Calculated properties

crystal & space group & system & method & remark & result & expt. \\
\hline
W₆ZnSiS₆ & P6̄, no. 174 & - & r2SCAN & - & density of states within about 0.4 eV of the Fermi level 0.286 states/eV per atom & - \\
tetragonal perovskite lead titanate & - & - & PBEsol & without LO-TO splitting & highest zone-center phonon 653 cm-1 & highest zone-centre phonon = 794 cm⁻¹ (tetragonal, single crystal, A1(LO3) mode, Raman) \\
ilmenite-type manganese metastannate & - & - & rigid-ion Morse (force field) & - & volume 12.2 Å³/atom & volume = 12.02 Å³/atom (diffraction) \\
Co₂AgTi & P6̄m2, no. 187 & - & SevenNet-0 (machine-learned potential) & - & bulk modulus 139 GPa & - \\
ordered Ta₀.₅Nb₀.₅P & Pc, no. 7 & -0.75% biaxial strain in the (001) plane & LDA & - & volume 15.2 Å³/atom & - \\
HfPdGe & P4/nmm & - & rSCAN & doubtful: it includes the strain energy of another functional's geometry & formation energy -0.31 eV/atom & - \\
Hf₃Se₅Te & - & two-dimensional (2D) nanosheet, +1.6% uniaxial strain along a shortest lattice vector & PBE & - & ionization potential 5.33 eV & - \\
Ba₂CoSe₂O₆Cl₂ & Pnnm, no. 58 & -0.5% uniaxial strain along [010] & PBEsol & - & lattice constant a 6.783 Å; lattice constant b 12.44 Å; lattice constant c 5.348 Å; density 4.846 g/cm³; mean distance to the nearest neighbour 2.015 Å; shortest distance from Co to its first shell of neighbours 2.035 Å & Ba2CoSe2O6Cl2 (Pnnm): a = 6.763, b = 12.645, c = 5.387 Å (293 K, diffraction, on the paper's own axes) \\
h-scandium nitride & - & - & PBE & doubtful & Poisson's ratio (Hill average) 0.310; longitudinal speed of sound in a polycrystal 8.394 km/s & - \\
VTa₂NbS₈ & Pmmm, no. 47 & - & PBEsol & - & density of states within about 0.4 eV of the Fermi level 0.560 states/eV per atom; spin polarisation near the Fermi level 13.41 %; largest spin moment on one atom 0.677 μB & - \\
epsilon-cobalt monosilicide & - & -4.5% uniaxial strain along [110] & GFN1-xTB (tight binding) & - & energy relative to the unstrained cell 15.44 meV/atom; uniaxial stress, positive in tension -9.644 GPa & - \\
VReS₂Se₂ & - & two-dimensional (2D) nanosheet, on the lattice of MoReS2Se2 & WC & - & calculated smallest direct gap 1.268 eV & - \\
HfTi₅N₆ & C2/m, no. 12 & -0.8% biaxial strain in the (010) plane & PET-MAD-S 1.6 (machine-learned potential) & - & volume 9.8 Å³/atom & - \\
2H-silver aluminate & - & +4.5% biaxial strain in the (0001) plane, other dimensions held & WC & - & energy relative to the unstrained cell 47.28 meV/atom; mean in-plane stress, positive in tension 13.70 GPa & - \\
PtNiAl₂ & P2₁, no. 4 & -0.8% biaxial strain in the (010) plane & PBEsol & - & lattice constant a 4.689 Å; lattice constant b 4.793 Å; lattice constant c 4.693 Å; density 9.691 g/cm³; mean distance to the nearest neighbour 2.448 Å; shortest distance from Pt to its first shell of neighbours 2.475 Å & - \\
CdZnAsI & P3m1 & - & PBE+D3(BJ) & - & lowest optical phonon at the zone centre (negative if imaginary) 28.20 cm⁻¹ & - \\